When a neutral V_Zn center (9-fold site) in Zn₃ScMg in P2₁/m (cell size N_atoms = 40) is calculated with r²SCAN+D3(BJ), the DOS within ~0.4 eV of EF is 0.484 states/eV per atom.
When InZrSb₂ (0 1 0) in Amm2 (5.9 Å thick) is calculated with hybrid DFT (HSE06) (remark: doubtful: it includes the strain energy of another functional's geometry), the γ_surf is 1.03 J m-2.
We ran SevenNet-l3i5+D3(BJ) (machine-learned potential) on ZnMg₂O₃ in P2/m and found that its ΔHf is -2.35 eV atom⁻¹.
We ran DFT (r2SCAN) on a Zn_Ge center in Co₆SiGe₂ in P-62m (1 of 6 replaced) and found that its DOS within ~0.4 eV of EF is 0.817 states/eV per atom, its degree of spin polarisation around EF is -67.01 % and its maximum local spin moment is 1.508 μ_B.
We ran WC on TlBa₂PCl₂ in P-6m2 (remark: doubtful: it includes the strain energy of another functional's geometry) and found that its ΔHf is -1.36 eV atom⁻¹.
We ran DFT (PBEsol) on Al₂CuNiCo in P3m1 and found that its DOS within ~0.4 eV of EF is 0.601 states/eV per atom.
We ran r²SCAN+SOC on ordered Ta₀.₅Nb₀.₅SnS₂Se₂ in P-1 (remark: doubtful: it includes the strain energy of another functional's geometry) and found that its ΔHf is -0.72 eV atom⁻¹.
We ran DFT (r2SCAN) on Ru₂SrO₆ in P-31m and found that its cell parameter a is 5.258 angstrom and its cell length c is 5.107 angstrom. In the lab, Ru2SrO6 (P-31m) shows a = 5.201, c = 5.23 Å (293 K, X-ray powder diffraction).
We ran DD-RSH-CAM on Sb substituting for P (site 4 of 4) in Al6NP4As in Pm (1 in 8) and found that its calculated largest eigenvalue gap in the neighborhood of the Fermi level is 0.474 eV and its calculated energy gap between occupied and unoccupied states is 0.474 eV.
When a (100) film of Rh₃Ru (thickness ≈ 8 Å) is calculated with hybrid DFT (HSE06), the calculated electronic band gap is 0.00 eV.
We ran HSE06+D3(BJ) on Te substituting for I (site 3 of 4) in I in C2 (1 in 24) (remark: doubtful) and found that its calculated largest eigenvalue gap in the neighborhood of the Fermi level is 0.776 eV. In experiments on undoped I (Cmce), the band gap is 1.3 eV.
When a neutral v_N center (site 3 of 4) in VNb₃N₄ in P3m1 (cell size N_atoms = 32) is calculated with hybrid DFT (HSE06), the DOS within ~0.4 eV of EF is 0.349 states/eV per atom.
We ran DFT (r2SCAN) on a Cu_Ti center in ilmenite-type TiMgO₃ (1 of 14 replaced) and found that its net spin magnetisation per cell is 1 μ_B and its maximum local spin moment is 0.555 μ_B.
When CsCaSbBr6 in P312 is calculated with r²SCAN+SOC (remark: doubtful), the mh* (harmonic average over directions) is 7.844 m_e.
When the (110) surface of Y5Te in P4/mmm (13.4 Å film) is calculated with hybrid DFT (HSE06), the calculated electronic band gap is 0.00 eV.
We ran r²SCAN+SOC on a Cd_Cu center in Cu₂AuPd₅ in I4/mmm (12.5% Cd doping) and found that its DOS within ~0.4 eV of EF is 0.802 states/eV per atom.